Computed values

| crystal | symmetry | system | experimental value | method | remark | result |
|---|---|---|---|---|---|---|
| Al1 Au1 Ba2 O4 | P4/mmm | - | - | DFT (PBEsol) | - | lowest zone-center optical phonon frequency (negative if imaginary) 89.51 1/cm; E_onset (α = 10 μm⁻¹) 2.885 eV; reflectance at 589 nm 20.42 %; refractive index n (λ = 589 nm) 2.648; optical extinction coefficient at a wavelength of 589 nm 0.028; refractive index n (λ = 193 nm) 2.333 |
| Cd3 Hg3 Se2 Te4 | Cm | uniaxially strained by +2.4% along [010], zero transverse strain | - | r2SCAN meta-GGA | - | lowest zone-center optical phonon frequency (negative if imaginary) 19.48 1/cm |
| Ag1 Li1 S1 | F-43m | - | - | HSEsol | - | lowest zone-center optical phonon frequency (negative if imaginary) 157.3 1/cm |
| Pb1 Se1 Sn1 Te1 | R3m | - | Pb1 Se1 Sn1 Te1 (alloy, Fm-3m): thermal conductivity = 0.55 W/(m K) (295 K, less the electrons' part, laser flash) | DFT (PBEsol) | - | lowest zone-center optical phonon frequency (negative if imaginary) 40.04 1/cm; direction-averaged lattice contribution to the thermal conductivity at 300 K 1.274 W m-1 K-1; phonon thermal conductivity perpendicular to the c-axis at 300 K 1.272 W m-1 K-1; c-axis phonon thermal conductivity κ_ph at T = 300 K 1.278 W m-1 K-1; directionally averaged lattice thermal conductivity at 300 K without isotope scattering 1.278 W m-1 K-1 |
| CuV2Te4 | C2/m | - | - | r2SCAN meta-GGA | - | lowest zone-center optical phonon frequency (negative if imaginary) 42.73 1/cm |
| Co1 Sn2 | I4/mcm | uniaxially strained by -1.2% along [100] | - | HSE06 hybrid DFT | - | lowest zone-center optical phonon frequency (negative if imaginary) 101.5 1/cm |
| Hg1 Mg1 Te4 Zn2 | P3m1 | ε_biax = -1% in the (0001) plane | - | PET-OMat-S (machine-learned potential) | - | lowest zone-center optical phonon frequency (negative if imaginary) 25.05 1/cm |
| Cl1 Li1 O2 | Cmcm | - | - | rVV10 | - | lowest zone-center optical phonon frequency (negative if imaginary) 52.31 1/cm |
| Co3Ga2Ge | Cmmm | +2.4% shear strain between [100] and [001] | - | r2SCAN meta-GGA | - | lowest zone-center optical phonon frequency (negative if imaginary) 107.7 1/cm |
| Ge1 In1 Sb1 Se1 | P3m1 | - | - | rVV10 | - | lowest zone-center optical phonon frequency (negative if imaginary) 37.98 1/cm |
| Cl3 Sn1 | C2/m | at 6 GPa | - | r2SCAN+D3(BJ) | doubtful: the cells may differ in a second way, such as a distortion that only some of them made, so their differences needn't come from the stated change | lowest zone-center optical phonon frequency (negative if imaginary) 13.66 1/cm |
| Mg6 S8 Sn1 | Fm-3m | - | - | r2SCAN meta-GGA | - | lowest zone-center optical phonon frequency (negative if imaginary) 110.5 1/cm; mean clamped-ion dielectric constant 5.128; n_∞ (orientational average) 2.265; Δn (n_e − n_o) 0.000 |
| Sc2 Te1 | I4/mmm | ε_biax = -3% in the (001) plane | - | HSE06 hybrid DFT | - | lowest zone-center optical phonon frequency (negative if imaginary) 95.44 1/cm |
| Bi1 Sb2 Sr2 | Immm | - | - | HSE06 hybrid DFT | - | lowest zone-center optical phonon frequency (negative if imaginary) 49.44 1/cm |
| Nb3Al3Si2C4 | P-3m1 | - | - | HSE06 hybrid DFT | - | lowest zone-center optical phonon frequency (negative if imaginary) 31.62 1/cm |
| ferroelectric LiNbO3 | - | ε_biax = +0.5% in the (0001) plane | unstrained LiNbO3 (R3c): thermal conductivity = 0.042 W/(cm K) (300 K), thermal conductivity = 4.5 W/(m K) (single crystal, in the basal plane, 300 K), thermal conductivity = 4.4 W/(m K) (single crystal, along c, 300 K) | DFT (PBEsol) | - | lowest zone-center optical phonon frequency (negative if imaginary) 146.1 1/cm; direction-averaged lattice contribution to the thermal conductivity at 300 K 3.780 W m-1 K-1; phonon thermal conductivity perpendicular to the c-axis at 300 K 3.400 W m-1 K-1; c-axis phonon thermal conductivity κ_ph at T = 300 K 4.540 W m-1 K-1; directionally averaged lattice thermal conductivity at 300 K without isotope scattering 3.784 W m-1 K-1 |
| Cd3 Hg1 S3 Se1 | R3m | cell parameters taken from HgZn3S3Se | - | PET-OMAD-S (machine-learned potential) | - | lowest zone-center optical phonon frequency (negative if imaginary) -33.30 1/cm |
| Au1 Ge2 La1 | R-3m | - | - | HSE06 hybrid DFT | - | lowest zone-center optical phonon frequency (negative if imaginary) 92.23 1/cm |
| As4 Ba3 Zn2 | C2/m | - | - | r2SCAN meta-GGA | - | lowest zone-center optical phonon frequency (negative if imaginary) 58.76 1/cm |
| Hf2 S3 Se3 Sn1 | P3m1 | (0001) plane strained biaxially by +3%, remaining dimensions unchanged | - | rVV10 | - | lowest zone-center optical phonon frequency (negative if imaginary) 16.06 1/cm |
| MoN2 | P-6m2 | -1% biaxial strain in the (0001) plane | - | DFT (PBEsol) | - | lowest zone-center optical phonon frequency (negative if imaginary) 583.6 1/cm; direction-averaged lattice contribution to the thermal conductivity at 300 K 172.8 W m-1 K-1; phonon thermal conductivity perpendicular to the c-axis at 300 K 160.1 W m-1 K-1; c-axis phonon thermal conductivity κ_ph at T = 300 K 198.1 W m-1 K-1; directionally averaged lattice thermal conductivity at 300 K without isotope scattering 240.1 W m-1 K-1 |
| GeZr2O6 | Cm | on the lattice of HfZr2O6 | - | DFT (PBEsol) | - | lowest zone-center optical phonon frequency (negative if imaginary) -106.5 1/cm; mean clamped-ion dielectric constant 4.814; n_∞ (orientational average) 2.194 |
| Ag3 Ge1 S4 | I-42m | - | - | DFT (PBEsol) | - | lowest zone-center optical phonon frequency (negative if imaginary) 39.38 1/cm; phonon contribution to the basal-plane electrical resistivity at 300 K 132.3 μΩ cm; 300 K lattice-scattering resistivity along c 139.7 μΩ cm; e-ph coupling constant 0.772; electron mean free path at 300 K 1.979 nm |
| Al1 Co1 Hf4 | I422 | - | - | PET-OMat-S (machine-learned potential) | - | lowest zone-center optical phonon frequency (negative if imaginary) -48.29 1/cm |
| Cd1 Cs2 O4 Zr1 | I-4 | - | - | HSE06 hybrid DFT | - | lowest zone-center optical phonon frequency (negative if imaginary) 49.06 1/cm |
| YPd2Al | P63/mmc | at 12 GPa | - | HSE12 | - | lowest zone-center optical phonon frequency (negative if imaginary) 85.33 1/cm |
| Al1 Be2 Cu1 Te4 | I-42m | at 4.5 GPa | - | HISS | - | lowest zone-center optical phonon frequency (negative if imaginary) 78.55 1/cm |
| Au3 Cu3 Hf3 Ti2 Zr1 | Cmm2 | uniaxially strained by +2.4% along [001], zero transverse strain | - | r2SCAN meta-GGA | - | lowest zone-center optical phonon frequency (negative if imaginary) 54.71 1/cm |
| HfSe3 | P21/m | +1.5% shear strain between [100] and [010] | - | rVV10 | - | lowest zone-center optical phonon frequency (negative if imaginary) 42.98 1/cm |
| Ba1 Mg1 O1 S1 | P63mc | - | - | SevenNet-l3i5 (machine-learned potential) | - | lowest zone-center optical phonon frequency (negative if imaginary) 49.07 1/cm |
| Al2 Nb1 Ti1 | P4/mmm | - | - | DFT (PBEsol) | - | lowest zone-center optical phonon frequency (negative if imaginary) 238.7 1/cm; phonon contribution to the basal-plane electrical resistivity at 300 K 20.80 μΩ cm; 300 K lattice-scattering resistivity along c 19.91 μΩ cm; e-ph coupling constant 0.504; electron mean free path at 300 K 5.650 nm |
| Al2 Mg1 Se4 | I-42m | ε_biax = -1.5% in the (001) plane | - | r2SCAN meta-GGA | - | lowest zone-center optical phonon frequency (negative if imaginary) 91.81 1/cm; mean clamped-ion dielectric constant 4.963; n_∞ (orientational average) 2.228; Δn (n_e − n_o) -0.071 |